Computed values

formula; symmetry; case; expt.; method; V/N [A^3/atom]
Y5Nb2O12; No. 12; -; -; r2SCAN; 13
Ba3RuO7; No. 127; -; -; r2SCAN; 16
CrSe2; No. 164; -; -; r2SCAN+rVV10; 20
Y5Ge0.75Si2.25; No. 193; random mixed crystal; -; r2SCAN; 25
Si1.111Ge1.889N4; No. 176; random mixed crystal; -; r2SCAN; 12
C6H16Ag2Cl4N2; No. 14; -; volume = 11.20 Å³/atom (293 K, diffraction); r2SCAN+rVV10; 11
Cu2ZrF8; I222; -; -; r2SCAN; 13
Ta0.25Nb0.75ON; P21/c; random alloy; -; r2SCAN; 11
SrGa2O4; No. 14; -; volume = 14.42 Å³/atom (diffraction); r2SCAN; 14
La3Ta0.5Sb0.5O7; No. 63; random mixed crystal; -; r2SCAN; 15
SbAs2; C2/m; -; -; r2SCAN+rVV10; 25
CdAlBr4; No. 2; -; -; r2SCAN+rVV10; 31